[r2SCAN+D3] RbTbSe₂ (R3̄m, #166) (remark: 4f levels left out): calculated band gap = 2.25 eV
[r2SCANh] K3B6O10Cl (R3m): calculated band gap = 6.89 eV
[G₀W₀@HSE06 with spin-orbit coupling] rocksalt chromium mononitride, on the r2SCAN structure: calculated band gap = 1.51 eV
[optB88-vdW] Cs₂AgVS₄ (Fddd, #70): calculated band gap = 1.39 eV
[HSE06] rutile SnO2 (P42/mnm), on the r2SCAN structure: calculated band gap = 2.84 eV; vs observed: band gap = 3.6 eV (tetragonal)
[PBE0] CaTa2O6 (Pnma): calculated band gap = 5.88 eV; vs observed: CaTa2O6 (phase not stated): band gap = 4.0 eV
[r2SCANh] nickel thiophosphate (C2/m, #12), on the r2SCAN+rVV10 structure: calculated band gap = 2.66 eV; vs observed: optical gap = 1.6 eV (monoclinic)
[RPBE] K₂AgVS₄ (Fddd, #70): calculated band gap = 1.36 eV
[rVV10] wurtzite GaN (P63mc): calculated band gap = 1.48 eV; vs observed: band gap = 3.44 eV (hexagonal, 298 K)
[MS2] cobalt monoboride (Pnma, #62): calculated band gap = 0.00 eV; vs observed: band gap = 0 eV (a metal, no gap)
[G₀W₀@HSE06] silver niobium oxide (Pbcm, #57), on the r2SCAN structure: calculated band gap = 3.61 eV; vs observed: band gap = 2.8 eV (polycrystal, UV-vis absorption)
[optB88-vdW] RbCu₂VS₄ (Ama2, #40): calculated band gap = 1.08 eV; vs observed: band gap = 1.45 eV (optical measurement)